First-principles data

formula	symmetry	case	theory	remark	cell volume per atom [Å^3/atom]	experiment
2H-TaS2	No. 194	+1% equibiaxial strain in (0001)	rVV10	-	20	unstrained TaS2 (P63/mmc): volume = 19.18 Å³/atom (diffraction)
AlB2-type HfB2	P6/mmm	-	r2SCAN-L	-	10	volume = 9.90 Å³/atom (diffraction)
ordered Ag2CdSn0.5Ge0.5S4	No. 6	at 3 GPa	PET-MAD-S 1.6 (machine-learned potential)	-	23	-
LuInSc2Tl4Se8	No. 12	at 2 GPa	SevenNet-l3i5 (machine-learned potential)	-	26	-
Cu3Au-type PdCu3	-	-	EAM (force field)	-	13	volume = 12.56 Å³/atom (diffraction)
Be2ZnSe3	No. 9	-	hybrid DFT (HSE06)	-	19	-
ZrMnGaC	P-6m2	-	DFT (PBEsol)	-	14	-
BaLuP2O8	No. 164	-2% equibiaxial strain in (0001)	r2SCAN+D4	-	15	-
Ba4NiNbO8	No. 65	-	SevenNet-0 (machine-learned potential)	-	16	-
ZnNiPd6	No. 123	-	DFT (PBEsol)	-	14	-
ZrTe3	P21/m	-	rev-vdW-DF2	-	29	volume = 28.95 Å³/atom (293 K, diffraction)
HfPo	No. 194	-	DFT (r2SCAN)	-	26	volume = 23.95 Å³/atom (diffraction)
Ni3InSnS2	R-3m	-	DFT (r2SCAN)	-	16	-
La2NTeF	No. 12	-	DFT (PBEsol)	-	23	-
Hf2N2Se	No. 194	+0.8% equibiaxial strain in (0001)	PET-OMat-S (machine-learned potential)	-	15	-
orpiment (As2S3)	-	+2% equibiaxial strain in (010)	r2SCAN+D3(BJ)	-	24	unstrained As2S3 (P21/c): volume = 23.38 Å³/atom (diffraction)
ordered In0.5Ga1.5Al2NP3	No. 8	-	MACE-MPA-0+D3(BJ) (machine-learned potential)	-	19	-
ZnFe2Se4	No. 12	-	hybrid DFT (HSE06)	doubtful	20	-
Hf7Ni6	No. 166	-	DFT (r2SCAN)	-	16	-
HfReSe3Te	No. 156	-	r2SCAN+rVV10	doubtful	25	-
4H hexagonal Ag	-	uniaxial strain ε = +1% along [11-20]	DFT (PBEsol)	-	17	unstrained Ag (P63/mmc): volume = 18.04 Å³/atom (diffraction)
Ir2ZnGa	No. 225	-	PET-MAD-S 1.6 (machine-learned potential)	-	14	-
Ti3TaMn4	No. 47	-	DFT (r2SCAN)	-	13	-
Ga4As3Sb	P-43m	-	GFN1-xTB (tight binding)	-	25	-